Computed values

When VTi4Th2Ca2RbO16 [P2_1/c] is calculated with HSE06, the calculated band gap is 1.45 eV. We ran G0W0 with spin-orbit coupling on AlGeO2(AsO4) [P1] and found that its calculated band gap is 6.90 eV. When Al4MgSiAs6(103) [P-42_1m] is calculated with r2SCAN, the surface energy is 0.81 J/m². We ran r2SCAN on InPd4Mn [P2/m] and found that its shear modulus is 52 GPa and its Young's modulus is 141 GPa. When SnIn4Mg2Na8GeTeSe4S11 [P1] is calculated with r2SCANh, the formation energy is -1.06 eV per atom. When CuBe2P2N5 [Cmc21] is calculated with r2SCAN, the formation energy is -0.75 eV per atom. When MoB2O4 [I-42d] is calculated with r2SCAN+U, the shear modulus is 97 GPa and the Young's modulus is 248 GPa. When Ca3P2O8 [P2_1/c] is calculated with r2SCAN, the volume is 14.6 Å³ per atom. When Ca3P2O8 (R-3m) is measured, the volume is 11.42 Å³/atom (diffraction). We ran HSE06 on K3Dy(AsO4)2 [P-3m1] (remark: 4f moments left out) and found that its net magnetic moment is 0.00 μB per atom. When L11 PtAg [R-3m] is calculated with r2SCAN, the formation energy is -0.08 eV per atom. When HfSc2Ge7Te12 [C2/m] is calculated with r2SCAN+rVV10, the density is 6.10 g/cm³, the energy above competing phases is 58 meV/atom and the cohesive energy is 3.79 eV/atom. When an isolated O solute atom in HfScN2 [R-3m] is calculated with r2SCAN, the heat of solution of O on N's site is -5.13 eV, the heat of solution of O on N's site at saturation is 0.66 eV and the change of volume by one atom of O on N's site is -0.2 Å³.